Simulation summary

## Ca2Cu2Ga (Immm)
rev-vdW-DF2 results
volume: 20 Å^3/atom

## MgAl2O4 spinel (#227)
r²SCAN results
clamped-ion dielectric permittivity ε(∞): 2.90
min. optical phonon freq.: 266 1/cm
maximum zone-center phonon frequency with LO-TO splitting: 855 1/cm
reciprocal effective permittivity for polarons (1/ε∞ − 1/ε0): 0.218
experiment: electronic permittivity 2.77 (300 K, infrared reflectance)

## Ag2HgGeTeS3 (Cm), (110) surface
r²SCAN results
E_surf: 0.3 J/m²

## S1 Sb2 Se2 (#62)
r2SCAN+rVV10 results
volume: 26 Å^3/atom

## Mn5Co6Ga (Cmmm)
r2SCAN+DMFT at 600 K with a fixed double counting results
visible light transmittance of a 10 nm metal film (DMFT): 17 %
E_g from paramagnetic DMFT optics: 0.0 eV
DMFT optical conductivity integrated up to 0.5 eV, normalized to the band-structure value: 43 %
DMFT-calculated linear absorption coefficient for 5000 nm light: 25.6 per μm
DMFT reflectance at 5000 nm: 82 %
share of incident solar energy absorbed by a flat surface in DMFT: 33.6 %

## As2 Ba1 Mg1 Sr1 (#36)
r2SCAN+rVV10 results
calculated band gap E_g: 1.2 eV

## Al2 Ge1 Sc1 (#139)
r²SCAN results
volume: 17 Å^3/atom

## L12 Fe3Ga
r²SCAN results
site magnetic moment (max.): 2.60 Bohr magnetons
volume magnetization μ_0M: 1.75 T
absolute DOS spin polarization at E_F: 48 %
FM stabilisation energy against the most favourable competing order: 155 meV per magnetic atom
experiment: Fe3Ga (Fm-3m): ordered moment 2.5 μB (for Fe)

## Ag1 Pt3 Sr4 (#25)
r²SCAN results
shear modulus of elasticity: 23 GPa
Young's modulus of elasticity: 61 GPa

## Bi2 Pt1 (#157)
rev-vdW-DF2 results
net spin moment: 0.0 μB/atom

## (0001) Mo1 O12 Y6 surface (#148)
r²SCAN results
E_surf: 0.9 J/m²

## In2 O7 Si2 (#12)
r²SCAN results
remark: without LO-TO splitting
highest phonon wavenumber at q = 0 (without LO–TO splitting): 1152 1/cm
experiment: highest zone-centre phonon 1175 cm⁻¹ (infrared spectroscopy)